Computed values

[r2SCAN] Y₅RuPd₄ (space group #123): interband ε2 (3 eV) = 6.3, interband ε2 (5 eV) = 8.9
[r2SCAN+rVV10 shifted to the HSE06 gap] MnSiS₄ (space group #12): refractive index at long wavelengths = 3.15, electronic permittivity = 9.92, refractive index at 589 nm = 4.11, birefringence at long wavelengths = 0.630, birefringence at 589 nm = 1.370, onset of direct absorption at 1 per μm = 1.48 eV
[r2SCAN] La₅Ir₂Zn₅ (space group #12): absorption of a small sphere in water (400 to 700 nm) = 20 μm²/μm³, absorption of a small sphere in water (700 to 1350 nm) = 5.5 μm²/μm³
[r2SCAN] Sm₃ReO₈ (space group #14): mean Bader charge (Sm) = 2.23 e, mean Bader charge (Re) = 3.11 e, mean Bader charge (O) = -1.22 e
[r2SCAN] ordered SrPt₃Ge₀.₅Si₀.₅ (space group #12): absorption of a small sphere in water (400 to 700 nm) = 16 μm²/μm³, absorption of a small sphere in water (700 to 1350 nm) = 5.9 μm²/μm³
[HSE06] Tl2TiCl4F2 (space group C2/m): calculated band gap = 2.97 eV
[r2SCAN] HfCuGa (space group #186): interband ε2 (0.5 eV) = 1.3, interband ε2 (0.75 eV) = 28, interband ε2 (1 eV) = 25, interband ε2 (1.25 eV) = 22, interband ε2 (1.5 eV) = 35, interband ε2 (2 eV) = 19
[r2SCAN] ThMoTe₂O₉ (space group #15): mean Bader basin volume (Th) = 17.2 Å³, mean Bader basin volume (Mo) = 10.7 Å³, mean Bader basin volume (Te) = 17.6 Å³, mean Bader basin volume (O) = 14.7 Å³
[r2SCAN] Cs₂HfW₃O₁₂ (space group #5): electron density of states mass = 5.4 m_e, effective density of conduction states at 300 K = 3.1e+20 per cm³, distance to the next conduction band = 0.54 eV, hole mass = 3.7 m_e, hole density of states mass = 8.1 m_e, effective density of valence states at 300 K = 5.7e+20 per cm³
[r2SCAN+rVV10] C6H7K2NO9S (space group P-1): volume = 11.4 Å³/atom; vs observed: volume = 11.80 Å³/atom (133 K, diffraction)
[r2SCAN+rVV10] C₉H₁₂N₄O₂S (space group #12): hole mass (at 3° from the normal to the ab plane) = 16 m_e, hole mass (along b) = 41 m_e
[r2SCAN] Y₂HfFe₉ (space group #166) (remark: metallic, and in good metals electrons carry most of the heat): bulk over shear modulus = 2.21, longitudinal sound speed = 4.93 km/s, transverse sound speed = 2.62 km/s, mean sound speed = 2.93 km/s, Debye temperature = 352 K, minimum lattice thermal conductivity = 0.92 W/(m K)
[r2SCAN+rVV10] La₂YAs₃ (space group #139): plasma frequency = 0.74 eV, rms Fermi velocity = 3.59 ×10⁵ m/s, resistivity times mean free path = 348 ×10⁻¹⁶ Ω m², lowest plasma frequency = 0.73 eV, highest plasma frequency = 0.75 eV, resistivity times mean free path along best axis = 334 ×10⁻¹⁶ Ω m²
[r2SCAN] K2BiF8 (space group C2/m): nearest neighbours (Bi–F) = 1.99 Å, nearest neighbours (F–F) = 1.99 Å, nearest neighbours (K–F) = 2.57 Å
[r2SCAN] Ca₂Ni₃IrGe₄ (space group #115): reflectance (450 nm) = 46 %, reflectance (550 nm) = 57 %, reflectance (633 nm) = 60 %, reflectance (650 nm) = 61 %
[r2SCAN] Y₅Rh (space group #12): bulk modulus = 48 GPa